At the rev-vdW-DF2 level, the RbHg$_2$InTe$_4$ (010) surface (I222) (slab thickness = 13.2 Å) shows an ionization energy of 5.5 eV.
At the DFT-LDA level, the (110) surface of InAlSe2 (P-1) (14.1 Å film) shows an ionization energy of 5.2 eV.
According to r2SCAN meta-GGA, AlSiP$_3$ (Pnma) has a volume of 18 Å³/atom. When it is measured, the volume is 17.61 Å³/atom (diffraction).
According to TASK, the point defect $\mathrm{Sc_{Po}}$ in PoSbBr (P3m1) (sublattice concentration 1/9) has a net spin moment of the cell of 0.991 μB and a largest spin moment on one atom of 0.118 μB.
At the PET-OMat-S (machine-learned potential) level, a neutral Pd-on-Te antisite in SrPdTe (P63/mmc) (24-atom cell, from the pure elements) shows a formation energy of 2.5 eV.
At the HSE06 hybrid DFT level, a neutral O vacancy (next to 2 Ti) in Sr4TaTi3O12 (Im-3m) (40-atom cell) shows a density of states within about 0.4 eV of the Fermi level of 0.192 states/eV per atom.
At the r2SCAN meta-GGA level, the neutral point defect $\mathrm{v_{Cd}}$ in KCdCO$_3$F (P$\bar{6}$c2) (calculated in a cell of 42 atoms) (remark: doubtful: the moment doesn't fit the electron count, so bands are partly filled on this k-mesh) shows a net spin moment of the cell of 1.351 μB and a largest spin moment on one atom of 0.144 μB.
According to r2SCAN meta-GGA, the Cs$_2$SCl$_4$Br$_2$ (101) surface (I4/mmm) (slab thickness = 11.9 Å) has an electron affinity of 4.1 eV.
According to LAK, the point defect $\mathrm{Cu_{Ni}}$ in BaNi$_2$Al$_9$ (P6/mmm) (sublattice concentration 1/4) has a density of states within about 0.4 eV of the Fermi level of 0.344 states/eV per atom.
According to DFT (PBEsol), a thin film exposing the (11$\bar{2}$0) face of SrMgZn$_2$Ge$_2$ (film thickness ~9 Å, plane indexed on the ordered lattice, Ag replacing the outermost Zn atoms) has a computed band gap of 0.0 eV.
According to DFT (PBEsol), the Pt$_2$SnBi (11$\bar{2}$0) surface (P$\bar{6}$m2) (slab thickness = 8.5 Å) has a surface energy of 0.9 J/m2.
According to DFT (PBEsol), Pt$_2$NiGe$_4$ (R$\bar{3}$m) has a computed band gap of 0.0 eV.
At the r2SCAN+rVV10 level, the neutral point defect $\mathrm{Te_{S}}$ in Cd$_3$ZnSTe$_3$ (Amm2) (32-atom simulation cell, with respect to the elemental phases) shows a formation energy of 0.2 eV.
According to HSE12, the neutral point defect $\mathrm{v_{N}}$ in CaLa$_2$SbN (P4/mmm) (calculated in a cell of 40 atoms) has a density of states within about 0.4 eV of the Fermi level of 0.487 states/eV per atom.
At the MS1 level, a (11-20) film of K2CuCoH6 (about 11 Å thick (on the ordered crystal's own axes), with Br for the outermost H) shows an electron affinity of 4.7 eV.
At the HSE06 hybrid DFT level, the SiGe (100) surface (Fmmm) (13.7-Å-thick slab passivated with hydrogen) shows a computed band gap of 1.1 eV. Experimentally, Si0.5Ge0.5 (alloy, amorphous) has an optical gap of 1.43 eV (film, hydrogenated a-Si,Ge:H, about 50 at.% Ge, magnetron sputtered, Tauc plot).
At the r2SCAN meta-GGA level, Ca$_2$Au$_3$Zn$_4$Sn (P$\bar{4}$m2) shows a lattice constant a of 4.296 Å and a lattice constant c of 11.12 Å.
At the r2SCAN meta-GGA level, SnGe$_4$Si (Pm) shows a density of states within about 0.4 eV of the Fermi level of 0.043 states/eV per atom.
According to r2SCAN meta-GGA, the point defect $\mathrm{Si_{Ga}}$ (site 3 of 3) in Ga$_3$B$_2$P$_5$ (R3m) (sublattice concentration 1/9) has a lattice constant a of 3.587 Å, a lattice constant c of 44.58 Å, a mean distance from the doped site to its 4 nearest neighbours of 2.236 Å and a change in volume per atom of -1.043 %.
According to DFT-LDA, the point defect $\mathrm{Sr_{Ta}}$ (7-fold site) in Ta$_3$B$_4$ (Immm) (sublattice concentration 1/15) (remark: doubtful: it includes the strain energy of another functional's geometry) has a substitution energy of 5.3 eV.
At the DFT (PBEsol) level, MgCd$_3$Zn$_2$Te$_4$S$_2$ (Cm) shows a formation energy of -0.5 eV/atom.
According to DFT-LDA, the zincblende boron phosphide (110) surface (F$\bar{4}$3m) (slab thickness = 19.2 Å) has an electron affinity of 5.4 eV.
According to r2SCAN meta-GGA, the (110) surface of FePt4Pd4 (I4/mmm) (5.8 Å film) has a work function of 5.1 eV.
At the HSE06 hybrid DFT level, the (11-20) surface of Sc2N (P63mc) (4.8 Å film) (remark: doubtful: it includes the strain energy of another functional's geometry) shows a surface energy of 1.7 J/m2.
According to BEEF-vdW, Sr5Mg4Zn (P4/mmm) has a density of states within about 0.2 eV of the Fermi level of 0.831 states/eV per atom.
According to r2SCAN meta-GGA, the MgCd$_2$S$_2$Se (100) surface (Imm2) (slab thickness = 6.2 Å) has a computed band gap of 2.4 eV.
At the r2SCAN+rVV10 level, the neutral point defect $\mathrm{Bi_{P}}$ in Ba$_4$PBiO (I4mm) (35-atom simulation cell, with respect to the elemental phases) shows a formation energy of 0.0 eV.
According to r2SCAN+SOC, NiAu$_4$Cu$_3$Sn$_4$ (Pmmm) has a density of states within about 0.4 eV of the Fermi level of 0.359 states/eV per atom.
At the MS-B86bl level, Cs$_2$PbF$_2$Cl$_2$ (I4/mmm) shows a hole mass (harmonic mean over directions) of 0.665 m_e.
According to DFT-LDA, a nanosheet of molybdenum(VI) dichloride dioxide has an electron affinity of 6.0 eV.
According to HSE06 hybrid DFT, the point defect $\mathrm{Bi_{Te}}$ in Cd$_3$HgTe$_4$ (I$\bar{4}$2m) (sublattice concentration 1/16) has a computed gap between filled and empty levels of 0.000 eV and a largest spin moment on one atom of 0.258 μB.
At the r2SCAN+D3(BJ) level, the point defect $\mathrm{N_{O}}$ (4-fold site) in CaCu$_2$O$_3$ (Pmmn) (sublattice concentration 1/24) shows a substitution energy of 4.1 eV.